DFT results

Within GGA-PBEsol, tetragonal Al4Mo in I4/m (remark: without LO-TO splitting) is found to have a highest Γ-point phonon frequency of 376 1/cm.
trigonal Ba6P5Sb in P31m was studied in r²SCAN, where its atomic volume equals 35 Å³ per atom.
rhombohedral At2ClY in R3m was studied in HSE06+D3, where its theoretical energy band gap equals 2.7 eV.
tetragonal AsIn4NP2 in P-4m2 (Pmm2 ordering, 57% unlike pairs) was studied in GFN1-xTB (tight binding) (remark: doubtful: a label or description may not fit the structure that was computed), where its relative energy vs. the Pmm2 ordering with 29% heteroatomic pairs equals 12.71 meV/atom.
Cu2HgSiSe4 in Pmn21 was studied in HSE, where its theoretical energy band gap equals 1.1 eV.
Within GGA-PBEsol, LiAu2F4 in Fd-3m is found to have an electronic density of states near the Fermi level (within about 0.4 eV) of 1.349 states/eV per atom.
Within r²SCAN, a sheet of SnS2 (+1.2% biaxial strain in its plane) (remark: without LO-TO splitting) is found to have a highest Γ-point phonon frequency of 353 1/cm.
La2SnO2 in I4/mmm was studied in GGA-PBEsol, where its c33 equals 73.74 GPa, its c44 equals 25.37 GPa, its polycrystalline Poisson's ratio ν (Hill average) equals 0.267, its isotropic aggregate VP equals 3.988 km s⁻¹, its polycrystalline shear wave velocity equals 2.249 km s⁻¹ and its Debye characteristic temperature from elastic data equals 261.8 K.
Cu3IrIn8 in Pm-3m (at 3 GPa) was studied in HSE (remark: doubtful), where its electronic density of states near the Fermi level (within about 0.4 eV) equals 0.353 states/eV per atom.
Within rVV10, triclinic C6H8N10O10 in P-1 (3 GPa) (remark: doubtful) is found to have a mh* (harmonic average over directions) of 2.429 mₑ.
trigonal CHf4NSi2 in P-3m1 was studied in SevenNet-0 (machine-learned potential), where its c44 equals 91.46 GPa, its polycrystalline Poisson's ratio ν (Hill average) equals 0.320, its isotropic aggregate VP equals 4.879 km s⁻¹, its polycrystalline shear wave velocity equals 2.512 km s⁻¹ and its Debye characteristic temperature from elastic data equals 336.6 K.
hexagonal C2SeSnTa4 in P-6m2 (-1.5% [1-100] uniaxial strain) was studied in GGA-PBEsol, where its electronic density of states near the Fermi level (within about 0.2 eV) equals 0.360 states/eV per atom and its longitudinal stress in uniaxial tension (+) or compression (−) equals -3.644 GPa.
beta-tridymite SiO2 in P63/mmc (+1.2% shear strain between [1-100] and [0001]) was studied in LMBJ, where its electron band mass equals 0.59 mₑ. As measured, SiO2 (amorphous) has an electron mass of 0.5 m_e (film, tunnelling effective mass, thermally grown thin oxide, Fowler-Nordheim tunnelling).
tetragonal AlSc5Zn4 in P4/mmm was studied in r²SCAN, where its formation enthalpy equals -0.4 eV atom⁻¹.
Ba2Pb4HfO8 in I4/mmm (at 3 GPa) was studied in N12-SX, where its theoretical energy band gap equals 1.9 eV.
Within r²SCAN+SOC, W3As4 in I4/mmm is found to have an electronic density of states near the Fermi level (within about 0.2 eV) of 0.527 states/eV per atom.
orthorhombic BNi3Sr in Imma was studied in HISS, where its electronic density of states near the Fermi level (within about 0.2 eV) equals 0.238 states/eV per atom.
Within GGA-PBEsol, monoclinic Ag2AlCu5 in C2/m is found to have a ρ_calc of 8.888 g/cm^3, a ⟨dNN⟩ of 2.615 Å, a length of lattice vector a of 8.322 Å, a lattice parameter b of 3.783 Å, a c-axis length of 7.432 Å and a β angle of the conventional unit cell of 116.5 deg.
Within HSE, tetragonal ordered IrGa0.2Al0.8 in P4/mmm is found to have a formation enthalpy of -1.0 eV atom⁻¹.
rhombohedral rubidium germanium chloride (RbGeCl3) in R-3 was studied in r²SCAN (remark: doubtful: two programs disagree under PBEsol), where its atomic volume equals 37 Å³ per atom. As measured, RbGeCl3 (P21/m) has a volume of 30.86 Å³/atom (diffraction).
Within rVV10, trigonal CoRh5 in P-3m1 (+1% equibiaxial strain in (0001)) is found to have an electronic density of states near the Fermi level (within about 0.2 eV) of 1.464 states/eV per atom, a spin polarization around the Fermi energy of -8.80 %, a highest spin magnetic moment among all atomic sites of 1.819 Bohr magnetons, an orbital magnetic moment μL of the most magnetic species of 0.116 Bohr magnetons, an energy relative to the unstrained structure of 4.429 meV/atom and a mean in-plane stress σ∥ (positive = tensile) of 4.884 GPa.
Within mTASK, MnPtCu2 in P4/mmm (at 2.5 GPa) is found to have a net magnetization of 1.2 μ_B/atom.
Within MACE-MPA-0 (machine-learned potential), orthorhombic Al5Rh6Ta in Cmmm is found to have an atomic volume of 14 Å³ per atom.
rock-salt indium phosphide was studied in r²SCAN, where its ρ_calc equals 5.837 g/cm^3, its ⟨dNN⟩ equals 2.747 Å, its length of lattice vector a equals 5.495 Å and its P-site bond length averaged over the 6 nearest neighbours equals 2.747 Å. As measured, InP (F-43m) has a density of 4.787 g/cm³ (300 K).